Ca(SCN)$_2$ (space group C2/c) / DFT-r2SCAN / nearest-neighbour C–N distance 1.18 angstrom / nearest-neighbour C–S distance 1.62 angstrom / nearest-neighbour Ca–N distance 2.52 angstrom
gallium aluminum vanadium oxide GaAl$_2$VO$_6$ (space group R3) / r2SCAN+U / u$_{rms}$ of O along c at 298 K 0.067 angstrom / square root of the mean-square displacement (MSD) of O along an axis normal to c at 298 K 0.061 angstrom
Ca$_3$C$_3$Cl$_2$ (space group Cmcm) / DFT-r2SCAN / theoretical E$_g$^dir 1.62 eV
BaLaAuSe3 (space group Cmcm) / r2SCAN+rVV10 / phonon cutoff frequency 198 cm⁻¹ / highest zone-center longitudinal optical phonon frequency 198 cm⁻¹ / DOS-weighted average phonon frequency ω$_{av}$ 105 cm⁻¹ / Debye temp. (from avg. phonon frequency) 202 K / largest gap in the phonon spectrum 0 cm⁻¹ / ZPVE 19.6 meV per atom
YInSe3 (space group R3m), at 600 K / r2SCAN+rVV10 / lattice thermal conductivity κ$_L$ 2.9 W/(m K) / isotope-pure lattice thermal conductivity (LTC) 2.9 W/(m K) / lattice thermal conductivity at a grain size of 100 nm 2.2 W/(m K) / thermal diffusivity α (lattice only) 2.0 mm²/s / volumetric specific heat at constant volume 1.43 MJ/(m³ K) / C$_v$-weighted anharmonic phonon linewidth as % of frequency 2.8
Sr2InAlO5 (space group Cmc21), at 300 K / DFT-r2SCAN / lattice thermal conductivity κ$_L$ 4.7 W/(m K) / isotope-pure lattice thermal conductivity (LTC) 4.7 W/(m K) / lattice thermal conductivity at a grain size of 100 nm 3.5 W/(m K) / thermal diffusivity α (lattice only) 2.0 mm²/s / volumetric specific heat at constant volume 2.39 MJ/(m³ K) / C$_v$-weighted anharmonic phonon linewidth as % of frequency 2.3
silver copper indium telluride AgCu$_3$In$_4$Te$_8$ (space group P1), holes in the valence band / r2SCAN + SOC (remark: The undoped crystal's own electrons and holes change the coefficient by 10 μV/K or more up to 10¹⁸ per cm³ at 600 K and up to 10¹⁹ at 900 K, and the second set's often at heavier doping and lower temperature too. Those values, of which some even have their sign reversed, hang on the gap, and on giving electrons and holes the same relaxation time. r2SCAN usually makes a gap too narrow. HSE06 gives these bands a gap of 0.75 eV) / largest ratio of power factor to scattering time at 300 K 5.0 ×10¹⁰ W/(m K² s) / largest ratio of power factor to scattering time at 600 K 14 ×10¹⁰ W/(m K² s) / largest ratio of power factor to scattering time at 900 K 24 ×10¹⁰ W/(m K² s)
B2 ScIr / DFT-r2SCAN / vibrational Helmholtz energy A$_{vib}$ at 50 K 33 meV per atom / vibrational Helmholtz energy A$_{vib}$ at 100 K 30 meV per atom / vibrational Helmholtz energy A$_{vib}$ at 200 K 13 meV per atom / vibrational Helmholtz energy A$_{vib}$ at 298 K -15 meV per atom / vibrational Helmholtz energy A$_{vib}$ at 600 K -143 meV per atom / vibrational Helmholtz energy A$_{vib}$ at 1000 K -372 meV per atom
monoclinic CsO8P2Ta (space group C2/m, no. 12), electrons / r2SCAN + SOC / Seebeck coefficient (1e+18 cm⁻³ doping, 900 K) -727 μV K⁻¹ / Seebeck coefficient (1e+19 cm⁻³ doping, 900 K) -529 μV K⁻¹ / Seebeck coefficient (1e+20 cm⁻³ doping, 900 K) -332 μV K⁻¹ / Seebeck coefficient (1e+21 cm⁻³ doping, 900 K) -150 μV K⁻¹
Ta3Sb (space group Pm-3n) / r2SCAN + SOC (remark: The undoped crystal's own electrons and holes change the coefficient by 10 μV/K or more up to 10²¹ per cm³ at 300 K, up to 10²¹ at 600 K and up to 10²¹ at 900 K, and the second set's often at heavier doping and lower temperature too. Those values hang on the overlap, and on giving electrons and holes the same relaxation time. HSE06 gives these bands no gap) / n$_i$(300 K) 6.7e+20 per cm³ / n$_i$(600 K) 8.1e+20 per cm³ / n$_i$(900 K) 1e+21 per cm³
CdI2-type SiS$_2$ (space group P$\bar{3}$m1) / r2SCAN+rVV10 / average volume per atom 18.3 Å3/atom; vs observed: SiS2 (I-42d): volume 21.34 Å³/atom (diffraction)
TmCuB$_5$O$_{10}$ (space group Ibam) / DFT-r2SCAN / mean onsite force constant of the thulium atoms 243 N/m / mean onsite force constant of the copper atoms 216 N/m / mean onsite force constant of the boron atoms 607 N/m / mean onsite force constant of the oxygen atoms 408 N/m